Calculated properties

BC2P in Pmm2; GGA-PBEsol; a 2.836 Å; unit-cell parameter b 2.845 Å; unit cell dimension c 4.077 Å; density 3.321 g/cm3; average nearest-neighbor distance 1.701 Å; average distance from P to its 4 nearest neighbors 1.841 Å
W2AlN in No. 194, (10-10)-oriented surface, slab thickness = 4.9 Å; GGA-PBE; density of electronic states g(E) within roughly 0.2 eV on either side of the Fermi level 0.765 states/eV per atom
WMoS2Te2 in No. 6; optB88-vdW (remark: doubtful: it includes the strain energy of another functional's geometry); enthalpy of formation -0.42 eV/atom
TaNbSi2C4 in No. 111; PET-OMat-S (machine-learned potential); formation energy referenced to the P-4m2 phases of NbSiC2 and TaSiC2 1.547 meV/atom
B27 titanium monosilicide, (010)-oriented surface, slab thickness = 11.0 Å; GGA-PBEsol; density of electronic states g(E) within roughly 0.2 eV on either side of the Fermi level 0.583 states/eV per atom
beta-LiAsSe2; GGA-PBE; calculated electronic band gap 0.67 eV; vs experimental value: band gap 1.11 eV (powder)
Ga3PAs2 in Imm2, (010) surface, 11.8 Å film; r²SCAN; VBM depth below vacuum 5.29 eV
half-Heusler HfCoBi in No. 216, Ru atom occupying a Co lattice site, 1 in every 8 substituted; BLYP (remark: doubtful); net spin magnetisation per cell 0.233 μ_B; maximum spin magnetic moment on a single atom 0.022 μ_B
bcc Fe in Im-3m, (001) surface, 8.5 Å film; GGA-PBE; average nearest-neighbor distance 2.466 Å; film thickness t from the outermost nuclear positions 7.223 Å; minimum atomic pair distance r_min 2.456 Å
SnSi5 in No. 156; PET-MAD-S 1.6 (machine-learned potential); enthalpy of formation 0.11 eV/atom
RuPtAl2 in No. 225; LAK; density of electronic states g(E) within roughly 0.4 eV on either side of the Fermi level 0.299 states/eV per atom
NbWS4 in P-6m2, Sb substituting for S (next to 3 W), 1 in 16; MACE-MPA-0 (machine-learned potential) (remark: doubtful: it includes the strain energy of another functional's geometry); energy of substitution 1.99 eV